First-principles data

Sr2MgWO6 (I4/m)
functional: PET-OMat-S (machine-learned potential)
atomic volume: 13 Å^3/atom

α-germanium monoselenide (Pnma)
functional: rVV10
atomic volume: 25 Å^3/atom
measured: volume = 22.91 Å³/atom (diffraction)

η-AuSn4 (Ccce)
functional: revPBE+D3(BJ)
atomic volume: 25 Å^3/atom
measured: AuSn4 (Aea2): volume = 24.84 Å³/atom (diffraction)

Nb2CN (P4/mmm)
functional: PET-OMat-S (machine-learned potential)
atomic volume: 11 Å^3/atom